Computed values

Calculations on the AgMnO$_{2}$ (010) surface (C2/m) (8.6 Å thick film) with TM (remark: not the ground state; doubtful: it includes the strain energy of another functional's geometry) yield a surface energy per unit area of 1.21 J m-2.
With rVV10, we obtain for Sn replacing Se (Sn$_{Se}$) (site 1 of 2) in epsilon-InSe (substitution level 1/16) (remark: doubtful: the moment doesn't fit the electron count, so bands are partly filled on this k-mesh) a net magnetic moment of the simulation cell (spin only) of 1.556 Bohr magnetons and a max. atomic spin moment m$_{s}$ of 0.307 Bohr magnetons.
With DFT-HSE06, we obtain for MnO (P$\bar{6}$2m) a magnetization M of 2.50 μB/atom.
With DFT-r2SCAN, we obtain for Al$_{7}$Co$_{5}$Pt$_{2}$ (P2/m) a magnetization M of 0.22 μB/atom.
Calculations on Al$_{3}$IrMg$_{2}$ (R$\bar{3}$m) with rev-vdW-DF2 yield a D(E) averaged from about 0.4 eV below to about 0.4 eV above E$_{F}$ of 0.346 states/eV per atom.
With r²SCAN+D4, we obtain for a neutral N vacancy (V$_{N}$) (site 2 of 2) in Al$_{4}$N$_{3}$P (Cmc2$_{1}$) (supercell size: 48 atoms, reference: pure elements) (remark: doubtful: it includes the strain energy of another functional's geometry) an E$_{form}$ of 4.99 eV.
With DFT-HSE06, we obtain for the O$_{5}$PbTi$_{2}$ (100) surface (Pmmn) (9.3 Å thick film) a mean distance to the closest neighbouring atom of 1.865 angstrom, a distance between the top and bottom atomic planes of the slab of 7.761 angstrom and a smallest interatomic separation of 1.669 angstrom.
With r²SCAN+D3(BJ)-ATM, we obtain for the CuLuO$_{3}$ (100) surface (Pnma) (6.1 Å thick film) an ionisation energy of 6.31 eV.
With DFT-r2SCAN, we obtain for a neutral Si vacancy (V$_{Si}$) (site 4 of 5) in Ge$_{3}$Ni$_{6}$Pt$_{2}$Si$_{5}$ (Pm) (supercell size: 32 atoms, reference: pure elements) an E$_{form}$ of 1.86 eV.
Calculations on Zn substituting for Ag (next to 5 Ag and 7 Pt) in Pt7Ag5 (P2/m) (1 in 10) with MACE-MPA-0 (machine-learned potential) yield a substitution energy E$_{sub}$ of -1.00 eV.
With BEEF-vdW, we obtain for the Ni$_{6}$Sc$_{2}$Si (110) surface (C2/m) (8.6 Å thick film) a vacuum work function of 3.88 eV.
With HSE06+D3, we obtain for a sheet of ZrS3 (P21/m) (2 layers) a calculated lowest direct bandgap of 2.011 eV. In the lab, bulk ZrS3 (ZrSe3 type, P21/m) shows a smallest direct gap of 2.57 eV (single crystal, E perpendicular to b, optical absorption).
Calculations on Al$_{2}$BaPt (R3m) with r²SCAN+SOC yield a D(E) averaged from about 0.4 eV below to about 0.4 eV above E$_{F}$ of 0.644 states/eV per atom.
Calculations on the Ag$_{2}$AuPt (11$\bar{2}$0) surface (P$\bar{6}$m2) (8.4 Å thick film) with MS-PBEl (remark: doubtful: it includes the strain energy of another functional's geometry) yield a surface energy per unit area of 1.24 J m-2.
Calculations on the (010) surface of La2PtSi2 (C2/m) (6.4 Å film) with TM yield a calculated band-gap energy of 0.00 eV.
With HISS, we obtain for S replacing Se (S$_{Se}$) in BeSe$_{4}$Zn$_{3}$ (P$\bar{4}$3m) (substitution level 1/16) a calculated largest spacing between adjacent energy levels near the Fermi level of 3.507 eV and a calculated energy separation between the highest filled and lowest empty states of 3.507 eV.
Calculations on CGe$_{15}$ (P1) with DFT-r2SCAN yield a D(E) averaged from about 0.4 eV below to about 0.4 eV above E$_{F}$ of 0.059 states/eV per atom.
Calculations on a 2D slab of GeS$_{2}$Se$_{2}$Sn (Cm) (2 ML) with rev-vdW-DF2 (remark: doubtful) yield a conduction band minimum below the vacuum level of 5.62 eV.
Calculations on the (100) surface of SrRu2Ge2 (I4/mmm) (8.6 Å film) with DFT-r2SCAN yield a D(E) averaged from about 0.2 eV below to about 0.2 eV above E$_{F}$ of 0.424 states/eV per atom.
Calculations on Ta replacing Nb (Ta$_{Nb}$) (next to 12 Co, 1 Nb and 3 Pt) in Co$_{8}$Nb$_{3}$Pt (P3m1) (substitution level 1/9) with SOGGA11 (remark: not the ground state; doubtful: it includes the strain energy of another functional's geometry) yield a substitution energy E$_{sub}$ of -0.18 eV.
With DFT-r2SCAN, we obtain for Cl replacing Te (Cl$_{Te}$) (site 3 of 4) in Cd$_{3}$Hg$_{3}$S$_{2}$Te$_{4}$ (Pm) (substitution level 1/8) a substitution energy E$_{sub}$ of -0.49 eV.
Calculations on Sb replacing Cu (Sb$_{Cu}$) in Ba$_{2}$CuO$_{4}$Zn (P4/mmm) (substitution level 1/4) with r²SCAN+SOC yield a D(E) averaged from about 0.4 eV below to about 0.4 eV above E$_{F}$ of 0.267 states/eV per atom.
With r²SCAN+rVV10, we obtain for a sheet of MnGeTe3 (R-3) (2 layers) a mean distance to the closest neighbouring atom of 2.596 angstrom, a vertical height h between the lowest and highest atoms of 10.46 angstrom and an average layer-to-layer distance of 6.875 angstrom.
With DFT-r2SCAN, we obtain for CoAgAl2 (Fm-3m) a formation energy per atom of -0.12 eV per atom.
With PBEsol+DMFT, we obtain for the Co$_{2}$Fe$_{3}$Pt (10$\bar{1}$0) surface (P$\bar{3}$m1) (7.0 Å thick film) a largest paramagnetic-state d-shell local moment at long times of 2.750 Bohr magnetons and a maximum instantaneous local moment of a d shell of 2.898 Bohr magnetons.
Calculations on the CeSbTe (100) surface (P4/nmm) (8.6 Å thick film) with DFT-r2SCAN (remark: doubtful: the cell isn't fully relaxed) yield a calculated band-gap energy of 0.00 eV.
Calculations on MgMo2Si2 (P4/mbm) with r²SCAN+SOC yield an atomic volume of 14.5 Å³/atom.
With vdW-DF, we obtain for the IrY$_{8}$Zn$_{2}$ (110) surface (C2/m) (9.6 Å thick film) (remark: doubtful: it includes the strain energy of another functional's geometry) a surface energy per unit area of 1.14 J m-2.
Calculations on the (110) surface of CrGeO4 (I41md) (8.8 Å film) with N12 yield a D(E) averaged from about 0.2 eV below to about 0.2 eV above E$_{F}$ of 0.318 states/eV per atom, a spin polarisation near the Fermi level of 100 % and a max. atomic spin moment m$_{s}$ of 2.263 Bohr magnetons.
Calculations on Sb substituting for Nb in ScNbO4 (Pnc2) (1 in 8) with DFT-HSE06 yield a calculated largest spacing between adjacent energy levels near the Fermi level of 4.826 eV and a calculated energy separation between the highest filled and lowest empty states of 4.826 eV. Experiment gives undoped ScNbO4 (monoclinic wolframite-type, P2/c) a band gap of 4.8 eV (powder, UV-vis diffuse reflectance).
With DFT-r2SCAN, we obtain for neutral Cu in an interstitial position (Cu$_{i}$) in As$_{3}$Ba$_{2}$Ta (Cmcm) (periodic cell with 24 atoms) a greatest distance moved by any host atom of 0.259 angstrom.
With SevenNet-0 (machine-learned potential), we obtain for ilmenite-type CdO$_{3}$Sn a G$_{H}$ of 39.39 GPa, a polycrystalline Young's modulus (Hill) of 107.5 GPa, an elastic tensor component C$_{11}$ of 229.4 GPa, an elastic tensor component C$_{12}$ of 126.6 GPa, an elastic tensor component C$_{13}$ of 88.92 GPa and an elastic tensor component C$_{33}$ of 161.5 GPa.